formula	symmetry	system	functional	remark	result	measured
AlB3N4	Imm2	at 6 GPa	r²SCAN+D3(BJ)	-	volume 8.9 Å³ per atom	-
monoclinic Co2 Ni1 Pd1	#11	-	MACE-MPA-0 (machine-learned potential)	without LO-TO splitting	maximum zone-center phonon frequency (no LO-TO splitting) 262 cm-1	-
body-centered cubic Ta	-	-	PET-OMat-S (machine-learned potential)	-	G$_H$ 34.41 GPa; VRH-averaged elastic modulus E 97.26 GPa; elastic modulus C$_{11}$ 226.2 GPa; elastic modulus C$_{12}$ 167.9 GPa; elastic modulus C$_{44}$ 38.41 GPa; ν$_H$ 0.413	shear modulus 69.2 GPa (bcc), Young's modulus 186 GPa (body-centered cubic, 298 K), C11 267 GPa (bcc), C12 157.4 GPa (single crystal, 300 K), C44 82.5 GPa (single crystal, 293 K, adiabatic), Poisson's ratio 0.35 (body-centered cubic)
trigonal Cd3 Se1 Te2	#156	on the lattice of Hg3SeTe2	HSEsol	-	theoretical bandgap energy 0.98 eV	-
cubic Bi3 Ca1	#221	-	MACE-MPA-0 (machine-learned potential)	-	ΔE$_f$ -0.40 eV per atom	-
GeSi7	R3m	+1.6% biaxial strain in the (0001) plane, other dimensions held	GFN1-xTB (tight binding)	-	directionally averaged hole effective mass (harmonic mean) 0.308 m_0	-
Ti2GeSi	P4/mmm	-	DFT-PBE	-	volume 15.3 Å³ per atom	-
monoclinic Ag1 F4 Li1	#14	+4.5% uniaxial strain along [100]	PBE+D3(BJ)	doubtful	directionally averaged hole effective mass (harmonic mean) 6.391 m_0	-
orthorhombic Mo2 Ta1	#69	-	DFT-PBE	-	crystal density 12.49 g/cm3; nearest-neighbor distance averaged over all atoms 2.727 Å; cell parameter a 3.204 Å; unit-cell parameter b 4.596 Å; c 13.46 Å; average of the 8 shortest interatomic distances from the Ta site 2.794 Å	-
trigonal S1 Se1 Si1	#156	-	hybrid DFT (HSE06)	-	theoretical min. direct gap 2.249 eV	-
trigonal S6 Sn2 V1	#164	-	DFT-PBEsol	-	magnetization M 0.12 μB per atom	-
hcp Cu	-	+3% biaxial strain in the (11-20) plane, other dimensions held	WC	-	D(E) averaged from about 0.2 eV below to about 0.2 eV above E$_F$ 0.332 states/eV per atom; Fermi-surface average of v$_F$ 9.638 10⁵ m/s	-